First-principles data

compound	symmetry	method	remark	result	expt.
CsTi3Bi5	P6/mmm	BEEF-vdW	-	V/N 33.1 Å³/atom	-
Ba3MgSb2O9	P63/mmc	r2SCAN0	of the electrons alone, at long wavelengths	index of refraction 1.85; birefringence 0.0246	-
Ba2BiFeS5	Pnma	PBE+U	in its own antiferromagnetic order	magnetic moment 0.00 Bohr magnetons per atom	-
CrOCl	Pmmn	SCAN	-	enthalpy of formation -2.09 eV atom⁻¹	formation enthalpy = -566.47 kJ/mol (298 K)
D022 TaAl3	I4/mmm	LAK	-	lattice constant a 3.855 Å; cell length c 8.541 Å	a = 3.84 Å (tI8)
goslarite (ZnSO4·7H2O)	-	r2SCAN0	-	elastic constant C33 36.4 GPa; elastic constant C44 11.9 GPa; elastic constant C66 19.5 GPa	-
KAg11V4O16	Pbca	HSE06+D3	-	calculated bandgap 2.17 eV	-
Re2O7	P212121	RPBE	it relaxed far from the starting structure	V/N 19.9 Å³/atom	volume = 14.38 Å³/atom (diffraction)
MnP-type PdGe	Pnma	rVV10	-	V/N 17.2 Å³/atom	volume = 15.75 Å³/atom (diffraction)
ScSI	Pmmn	r2SCAN+rVV10, corrected for spin-orbit coupling	-	enthalpy of formation -1.87 eV atom⁻¹	-
baryte (BaSO4)	-	HSEsol	-	static k value 12.3	static permittivity = 7.62 (principal axis I)
alpha-NaVO3	C2/c	revTPSS	-	calculated bandgap 3.37 eV	band gap = 3.1 eV (powder, 295 K, diffuse reflectance)
Na2In2GeS6	Cc	DFT-PBE	-	V/N 26.7 Å³/atom	volume = 25.07 Å³/atom (293 K, diffraction)
LaAu2Ge2	I4/mmm	DFT (LDA)	-	enthalpy of formation -0.66 eV atom⁻¹	-
ZnSe	-	MS2	-	calculated direct band gap 1.68 eV	band gap = 2.67 eV (cubic, 300 K)
hexagonal InGaO3	P63/mmc	r2SCAN+rVV10	-	V/N 11.4 Å³/atom	volume = 11.42 Å³/atom (diffraction)